First-principles data

α-GeTe (R3m), +1.5% biaxial strain in the (0001) plane / HSE06@PBE / theoretical band gap 0.72 eV [experiment: unstrained GeTe (R3m): optical gap = 0.8 eV (crystalline, approximate absorption edge, probably Burstein-shifted above the true gap)]
Ni2Zr2GeSi3 (Pm) / WC (remark: doubtful: it includes the strain energy of another functional's geometry) / formation energy -0.46 eV per atom
alpha-quartz SiO2 (P3221) / CHGNet 0.3.0+D3(BJ) (machine-learned potential) / volume 12.7 Å³ per atom [experiment: volume = 12.54 Å³/atom (diffraction)]
Sc4Se3Te3 (C2), +3.6% shear strain between [010] and [001] / DFT (PBEsol) / mean distance to the nearest neighbour 2.708 Å / shortest distance from Te to its first shell of neighbours 2.816 Å / longest distance from Te to its first shell of neighbours 2.951 Å